DFT results

We ran GGA-PBEsol on barium strontium vanadium oxide (Ba$_2$SrV$_2$O$_8$) in R$\bar{3}$m, No. 166 and found that its hole effective mass m$_h$* harmonically averaged over directions is 2.468 mₑ, its Hill-averaged shear modulus G$_H$ is 32.86 GPa, its Young's modulus E in the Hill approximation is 86.97 GPa, its elastic stiffness constant C$_{11}$ is 112.0 GPa and its elastic stiffness constant C$_{12}$ is 53.61 GPa.
When Al$_5$N$_2$P$_3$ in Imm2, No. 44 is calculated with GGA-PBEsol, the volume per atom is 15.7 Å^3/atom.
We ran r²SCAN on potassium molybdenum chloride (KMoCl$_6$) in R$\bar{3}$, No. 148 and found that its net magnetic moment μ is 0.12 μ_B/atom.
We ran GGA-PBEsol on strontium nickel germanide (SrNi$_2$Ge$_2$) in I4/mmm, No. 139 and found that its volume per atom is 17.3 Å^3/atom.
We ran PET-OMAD-S (machine-learned potential) on iridium platinum silicide (Ir$_3$PtSi$_4$) in P4/mmm, No. 123 (remark: without LO-TO splitting) and found that its highest Γ-point phonon frequency is 429 cm-1.
When Hf3TiO8 in C2/m is calculated with GGA-PBEsol (remark: without LO-TO splitting), the highest Γ-point phonon frequency is 792 cm-1.
We ran HSE on MgAl2Se4 in I-42m and found that its calculated lowest direct bandgap is 3.150 eV.
When CaCdOS in P63mc (on the lattice of CaCdOSe) is calculated with HSE, the softest optical mode frequency at q = 0 (negative if unstable) is 44.74 cm-1.
We ran HSE on In$_3$Al$_3$P$_5$Sb in Cm, No. 8 and found that its a is 15.17 angstrom, its b lattice parameter is 4.085 angstrom, its cell length c is 9.774 angstrom, its volumetric mass density is 3.993 g/cc, its mean nearest-neighbour (NN) spacing is 2.442 angstrom and its conventional-cell β is 105.5 deg.
When ordered In$_{0.25}$Ga$_{0.75}$P in Pm, No. 6 (at a pressure of 6 GPa) is calculated with PBE0, the calculated lowest direct bandgap is 2.688 eV.
When unstrained WO3 (P4/ncc) is measured, the volume is 13.74 Å³/atom (diffraction). When tetragonal WO$_3$ in P4/ncc, No. 130 (-1.5% [110] uniaxial strain) is calculated with AM05, the volume per atom is 13.3 Å^3/atom.
When Cd4Hg3S6Se in R3m (at 1 GPa) is calculated with Stillinger-Weber (force field), the volume per atom is 25.0 Å^3/atom.
We ran revTPSS on Sc6Sn2O in Fm-3m and found that its volume per atom is 19.7 Å^3/atom.
When In$_3$Ga$_4$P$_6$As in R3m, No. 160 ((0001) in-plane biaxial strain of +3%) is calculated with DSH, the calculated lowest direct bandgap is 1.242 eV.
We ran HSEsol on ordered Sn$_{0.5}$Si$_{0.5}$C$_3$ in P3m1, No. 156 and found that its volume per atom is 9.1 Å^3/atom.
In experiments on MoTe2 (P21/m), the formation enthalpy is -84 kJ/mol (powder, 298.15 K, quoted from O'Hare and Hope). We ran r²SCAN+rVV10 on 3R-MoTe$_2$ and found that its formation energy from the elements is -0.30 eV atom⁻¹.